First-principles data

Compound, Symmetry, System, Method, Remark, Result, observed
LaPt3Si, "P4mm, #99", -, "the bands' velocities (r2SCAN, with PBEsol's spin-orbit correction)", -, Drude plasma frequency calculated with r2SCAN 4.12 eV, -
wurtzite LaN, P63mc, -, r2SCAN+rVV10, -, cell volume per atom 21.6 Å³/atom, LaN (Fm-3m): volume 18.50 Å³/atom (diffraction)
In7Te10, "R32, #155", "temperature: 300, grain: 50", "Boltzmann equation in PET-OMat, on a structure that the potential relaxed and DFT didn't", -, "average κ_L at 300 K (MLIP, BTE) 0.64 W/mK; maximum directional lattice thermal conductivity κ_lat at T = 300 K (BTE with MLIP force constants) 0.91 W/mK; min. principal κ_L (300 K, BTE, MLIP) 0.50 W/mK; anisotropy factor κ_lat(max)/κ_lat(min) at T = 300 K from the BTE with MLIP force constants 1.83; mean phonon thermal conductivity κ_ph at 300 K for isotopically pure material (Boltzmann transport, machine-learned force field) 0.64 W/mK; mean relative phonon linewidth at 300 K (BTE, machine-learning potential) 2.10 %", -
Li2Si, "R-3m, #166", -, r2SCAN, -, "RMS Fermi velocity v_F,rms 8.06 10⁵ m/s; ω_p,a 4.78 eV; ω_p (E ∥ b) 4.78 eV; unscreened plasma frequency along c 2.43 eV", -
Al8SiO14(0 0 1) surface, "Pmc21, #26", -, r2SCAN, may be polar, surface energy 1.50 J/m2, -
YPtGe, "Pnma, #62", -, r2SCAN, -, formation energy per atom -1.23 eV per atom, -
rocksalt HoSe, "Fm-3m, #225", -, r2SCAN, -, shear modulus G 37 GPa; Young's modulus E 97 GPa, -
pyrochlore Y2Pt2O7(1 1 1) surface, -, -, r2SCAN, may be polar, surface energy 1.72 J/m2, -
Hf2N2S, "Immm, #71", -, HSE06, -, phonon thermal conductivity in the direction of highest conductivity at 300 K from HSE06 Boltzmann transport calculations 20.23 W/mK, -
pyrite-type CdO2(5 1 1) surface, -, -, r2SCAN, may be polar, surface energy 0.84 J/m2, -
Cd2Sn3O8, "P4332, #212", -, HSE06, -, calculated minimum direct band gap 3.11 eV, -
C16 Zr2Ni, -, -, r2SCAN, -, formation energy per atom -0.30 eV per atom, formation enthalpy -93.5 kJ/mol (by direct synthesis calorimetry)
FeNiAl5, "Amm2, #38", -, r2SCAN, -, electrical resistivity at 300 K 49.9 uOhm cm, -
TiNbAlC, "P-3m1, #164", -, r2SCAN, -, "ρ_ph(300 K) along the best-conducting direction (r2SCAN, SOC-corrected where applicable) 14.21 uOhm cm", -
IrAl2Si2, "C2/m, #12", -, PBEsol, -, magnetic moment 0.00 μB/atom, -
Cd5Te4S, P3m1, -, HSE06, -, valence band complexity factor N_v*K* from HSE06 1.1; HSE06 hole effective mass along the lightest direction 0.23 m_0; minimum vertical separation between the two highest valence bands near the VBM (HSE06) 0.09 eV; assured hole Fermi surface complexity factor (HSE06) 1.1; assured hole density-of-states effective mass (HSE06) 0.38 m_0, -